First-principles data

Experiment gives Ba2YNbO6 (Fm-3m) a Young's modulus of 217 GPa (nanoindentation). Within MACE-MPA-0+D3(BJ) (machine-learned potential), barium yttrium niobate (Ba<sub>2</sub>YNbO<sub>6</sub>) [P4/mmm] is found to have an isotropic shear modulus μ (Hill approximation) of 74.99 GPa, an E<sub>Hill</sub> of 189.2 GPa, a C<sub>11</sub> of 233.1 GPa, a C<sub>12</sub> of 100.3 GPa, a C<sub>13</sub> of 67.78 GPa and a C<sub>33</sub> of 250.1 GPa.